Calculated properties

crystal  space group  case  experiment  method  remark  total (electronic + ionic) dielectric constant
Zn2SSe  #115  [001] axis strained by +2.4%, remaining dimensions unchanged  -  GGA-PBE  -  10.5
Na3F2Cl  #12  -  -  GGA-PBEsol  -  11.1
GeC  #156  -1.5% isotropic strain within the (0001) plane  -  GGA-PBEsol  -  10.9
HfO2  P42/nmc  at 10 GPa  HfO2 (phase not stated) at ambient pressure: static permittivity 25 (bulk value)  GGA-PBE  doubtful  43.8
Al6SbAs5  #156  -  -  LDA  doubtful  11.9
3C-AlN  -  -  AlN (F-43m): static permittivity 8.07 (film, from the ellipsometric dielectric function)  r²SCAN  -  8.0
SnSi3O8  #65  [100] axis strained by +2.4%, remaining dimensions unchanged  -  GGA-PBEsol  -  14.2
Ga2AlN3  #146  +1.2% isotropic strain within the (0001) plane  -  GGA-PBE  -  10.4
AlTaO4  #12  -  -  GGA-PBEsol  -  11.3
PbTiO3  R3m  -  PbTiO3 (tetragonal perovskite, P4mm): static permittivity 200 (298 K)  GGA-PBE  -  149.4
wurtzite ZnTe  -  -  ZnTe (zincblende, F-43m): static permittivity 10.4  GGA-PBE  doubtful  11.6
Ca2AsCl  P3m1  +3% biaxial strain in the (0001) plane  -  GGA-PBEsol  -  10.5
wurtzite BeO  -  biaxially strained by +3.6% in the (0001) plane, cell otherwise fixed  unstrained BeO (P63mc): static permittivity 6.9 (ceramic, at 1 MHz)  GGA-PBE  -  8.3
B3Al5N8  #6  -  -  GGA-PBEsol  -  11.6
CaFCl  P4/nmm  -1.5% biaxial strain in the (001) plane  -  LDA  -  8.9
Cs2SeBr6  #225  -2.4% axial strain in the [111] direction  -  GGA-PBEsol  -  8.2